The (100) surface plane of PtCoAl (I4mm) (5.5 Å thin film) was studied in PBEsol, where its mean distance to the closest neighbouring atom equals 2.387 Å, its slab thickness d between the centres of the outermost atoms equals 4.088 Å and its minimum nearest-neighbour distance equals 2.149 Å.
Within r2SCAN, zincblende SiSn is found to have a polycrystalline P-wave velocity of 5.178 km s⁻¹, a transverse wave speed cT in a polycrystalline solid of 3.075 km s⁻¹ and a Debye temperature from elastic constants of 337.1 K.
Within PBE, In3SbS4 (I-43m) is found to have a calculated density of 4.213 g/cc, a mean distance to the closest neighbouring atom of 2.676 Å, a cell parameter a of 7.767 Å and an average bond length from In to its 4 closest atoms of 3.174 Å.
Within LDA, α-germanium(II) sulfide is found to have a CBM effective mass of 0.19 mₑ.
Within LDA, a neutral niobium monovacancy (V_Nb) in a sheet of niobium(IV) sulfide (36-atom supercell, S-rich conditions) (remark: doubtful: it includes the strain energy of another functional's geometry) is found to have a formation energy E_f of 3.15 eV.
A neutral W vacancy in NbWS4 (P-6m2) (24-atom cell, from the pure elements) was studied in LDA (remark: doubtful: it includes the strain energy of another functional's geometry), where its formation energy E_f equals 6.51 eV.
Copper at the magnesium position (Cu_Mg) (next to 2 As and 3 Br) in Mg4AsBr3Cl2 (P-62m) (12.5% Cu-doped) was studied in r2SCAN, where its highest spin moment of any atom equals 0.355 μ_B.
Within LDA, the (11-20) surface plane of lithium gallium diselenide (R3m) (10.1 Å thin film) (remark: doubtful: it includes the strain energy of another functional's geometry) is found to have a surface formation energy of 0.35 J m-2.
Within WC, rock-salt ZrN (Fm-3m) is found to have a N(E) within ~0.4 eV of EF of 0.325 states/eV per atom, a G_Hill of 161.1 GPa, an E_Hill of 402.9 GPa, a C11 of 579.9 GPa, a C12 of 113.7 GPa and a C44 of 125.3 GPa. As measured, ZrN (Fm-3m) has a shear modulus of 157 GPa (cubic rocksalt), a Young's modulus of 510 GPa (fcc), a C11 of 471 GPa (rock salt), a C12 of 88 GPa (295 K, neutron scattering) and a C44 of 138 GPa (295 K, neutron scattering).
FeAlF5 (Immm) was studied in PBE, where its cell parameter a equals 3.610 Å, its b lattice parameter equals 6.306 Å, its unit cell dimension c equals 7.521 Å, its calculated density equals 3.450 g/cc, its mean distance to the closest neighbouring atom equals 1.838 Å and its average bond length from Al to its 6 closest atoms equals 1.821 Å. In experiments on it, a = 3.557, b = 6.203, c = 7.429 Å (diffraction, on the paper's own axes).
The (110) surface plane of fcc platinum (5.6 Å thin film) was studied in MACE-MPA-0 (machine-learned potential), where its surface formation energy equals 1.98 J m-2. Measurements on Pt (Fm-3m) find a mean surface energy of 2.28 J/m² (solid at melting point).
A neutral Ga vacancy (site 2 of 3) in In3Ga3Al2N8 (Cm) (32-atom cell) was studied in PBE (remark: doubtful: the moment doesn't fit the electron count, so bands are partly filled on this k-mesh), where its total magnetization of the cell equals 2.856 μ_B and its highest spin moment of any atom equals 0.504 μ_B.